Calculated properties

Crystal; Symmetry; System; Method; Remark; Result; experiment
Li3Ga2(0001) surface; R-3m, No. 166; 18.4 Å slab; GGA-PBEsol; -; near-Fermi-level density of states (DOS, window half-width ≈ 0.2 eV) 0.348 states/eV per atom; -
ordered Sc0.5Al0.5N(010) surface; Cm, No. 8; 5.1 Å slab; GGA-PBEsol; -; valence band maximum below the vacuum level 4.3 eV; -
ordered WS1.5Te0.5; P3m1, No. 156; neutral S-site vacancy (VS) (site 2 of 3), 24-atom simulation cell, with respect to the elemental phases; PET-OMat-S+D3(BJ) (machine-learned potential); -; energy of formation 3.8 eV; -
HfNbW2C3; R3m; -; PET-OMat-S (machine-learned potential); -; ΔHf -0.4 eV/atom; -
AgAl(10-10) surface; P-3m1, No. 164; 10.3 Å slab; GGA-PBE; -; work function 4.3 eV; -
TaNbO5(010) surface; P21/m, No. 11; 9.6 Å slab; GGA-PBE; doubtful: it includes the strain energy of another functional's geometry; surface energy 0.7 J/m²; -
monoclinic zirconium(IV) oxide(001) surface; P21/c, No. 14; 10.4 Å slab; HSE06@PBE; -; CBM depth below vacuum 2.8 eV; ZrO2 (phase not stated): electron affinity = 2.07 eV
ordered ZrGe0.5Si0.5O4; Cmm2, No. 35; neutral O-site vacancy (VO) (site 2 of 4), periodic cell with 24 atoms; GGA-PBE; -; "average nearest-neighbor outward relaxation at the defect site -0.046 Å; largest host-atom relaxation distance 0.373 Å"; -
TaW(010) surface; Cmmm, No. 65; 18.5 Å slab; GGA-PBEsol; doubtful: it includes the strain energy of another functional's geometry; surface energy 3.0 J/m²; -
YSc2N3; C2/m; Al substituting for Sc, 1 in 10; GGA-PBE; -; computed highest occupied to lowest unoccupied eigenvalue gap 0.093 eV; -
RuIrO4(010) surface; Cmmm, No. 65; 9.5 Å slab; GGA-PBEsol; -; surface energy 1.5 J/m²; -
ordered Ga0.75Al0.25Sb; Pmm2, No. 25; Sn-for-Sb substitution (SnSb) (next to 2 Al and 2 Ga), 1 out of 16; r²SCAN; doubtful; substitution energy 0.9 eV; -
iron(III) oxychloride; P2/c, No. 13; Sn-for-Fe substitution (SnFe), 1 out of 12; r²SCAN; doubtful: it includes the strain energy of another functional's geometry; substitution energy 0.0 eV; -
La4Se3O4; Amm2, No. 38; neutral Se-site vacancy (VSe) (5-fold site), periodic cell with 33 atoms; GGA-PBEsol; -; largest host-atom relaxation distance 1.317 Å; -
ordered PtSe0.75S0.75Te0.5; -; 2D slab; PET-MAD-S 1.6+D3(BJ) (machine-learned potential); -; ΔHf -0.4 eV/atom; -
chalcopyrite zinc tin diphosphide; I-42d, No. 122; -; HSE06@PBE; -; computed min. direct gap 1.680 eV; band gap = 1.45 eV (chalcopyrite, 300 K, direct, undoped)
CuNiS2; P3m1; Pt substituting for Ni (site 3 of 3), 1 in 9; PET-OMat-S (machine-learned potential); -; substitution energy 0.4 eV; -
NaMgVO4; Cmcm, No. 63; neutral vanadium-site vacancy (v_V), periodic cell with 28 atoms; LDA+U; doubtful: the cell, or its vacuum, may be too small for this result; "total spin magnetic moment of the cell 0.998 μB; maximum site-projected spin moment 0.483 μB"; -
Sn2GeSTe2; P3m1, No. 156; neutral Te-on-Ge antisite defect (TeGe), 24-atom simulation cell, with respect to the elemental phases; revPBE; doubtful: it includes the strain energy of another functional's geometry; energy of formation 1.6 eV; -
ordered In0.4Al0.6As; Imm2, No. 44; -; GGA-PBEsol; without LO-TO splitting; ω_max(Γ) 350 cm^-1; -
AlInCO(11-20) surface; P3m1, No. 156; 8.7 Å slab; PW91; doubtful: it includes the strain energy of another functional's geometry; surface energy 0.2 J/m²; -
rock-salt stannous selenide; -; -; GGA-PBEsol; -; "a 5.945 Å; ρ 6.248 g/cc; average distance from each atom to its closest neighbor 2.973 Å; shortest interatomic distance d_min 2.973 Å"; "a = 6.02 Å (halite, 298 K); SnSe (orthorhombic, Pnma): density = 6.18 g/cm³"
In2GaSb3; P3m1, No. 156; -; AM05; -; near-Fermi-level density of states (DOS, window half-width ≈ 0.4 eV) 0.043 states/eV per atom; -
rock-salt AgCl; Fm-3m; -; GFN1-xTB (tight binding); -; atomic volume 22 Å³ per atom; volume = 21.33 Å³/atom (diffraction)
ZrWSe2Te2; P3m1, No. 156; vanadium-for-Zr substitution, 1 out of 4; GGA-PBE; doubtful: it includes the strain energy of another functional's geometry; substitution energy 1.3 eV; -
ordered In0.5Ga0.5P0.5Sb0.5(11-20) surface; P3m1, No. 156; 8.4 Å slab; LDA; -; valence band maximum below the vacuum level 5.1 eV; -
InGaAlAs3; Cm, No. 8; -; GGA-PBEsol; -; ΔHf -0.3 eV/atom; -
BiSbSe3; -; 2D slab; GGA-PBE; -; "average distance from each atom to its closest neighbor 2.864 Å; thickness between the outermost atoms 7.000 Å; a 4.124 Å; unit-cell parameter b 7.153 Å; average distance d_avg from Se to the 3 nearest atoms 2.918 Å"; -
ScIn2GaO6; R3, No. 146; -; WC; -; CBM effective mass 0.27 m_e; -
γ''-iron mononitride; -; -; GGA-PBEsol; -; computed E_gap 0.0 eV; -
ordered In0.5Al0.125Ga0.375S0.25Se0.75; P3m1, No. 156; -; revPBE+D3(BJ); doubtful: it includes the strain energy of another functional's geometry; energy relative to the composition-weighted average of In2Ga2SSe3 and In2Al2SSe3 in their P3m1 forms -4.391 meV/atom; -
ordered Hg0.5Zn0.5S(11-20) surface; P3m1, No. 156; 3.9 Å slab; GGA-PBE; -; surface energy 0.2 J/m²; -